Simulation summary

* rhombohedral SrAg4P2 in R-3m: PBEsol volume 19.0 Å3/atom
* orthorhombic LaNbO4 (lanthanum niobate) in Cmc21: PBEsol volume 13.4 Å3/atom [experimental value: LaNbO4 (C2/c): volume 13.95 Å³/atom (diffraction)]
* GaOCl in Pmmn: r2SCAN+D4 volume 16.0 Å3/atom
* Li4AgCl5 in R-3m: r2SCAN+D3(BJ)-ATM volume 17.3 Å3/atom
* NaAlHf2O6 in R3: r2SCAN volume 11.5 Å3/atom
* tetragonal Gd3ZrO in P-4m2: MACE-MPA-0 (machine-learned potential) volume 23.3 Å3/atom
* monoclinic KNaLi2Be4P4 in C2/m: PET-OMAD-S+D3(BJ) (machine-learned potential) volume 15.1 Å3/atom
* B19 MoRh, +1.2% uniaxial deformation along [010]: PET-OMAD-S (machine-learned potential) volume 14.3 Å3/atom
* rhombohedral LiFePb2O6 in R3: PBEsol volume 11.4 Å3/atom
* NaMoCl6 in R-3: PBEsol volume 24.8 Å3/atom
* tetragonal SnGeO4 in I-4m2, at 20 GPa: PET-OMAD-S (machine-learned potential) volume 11.0 Å3/atom
* HfV3P2 in I4mm, -0.75% biaxial strain in the (110) plane: HSE06 volume 13.6 Å3/atom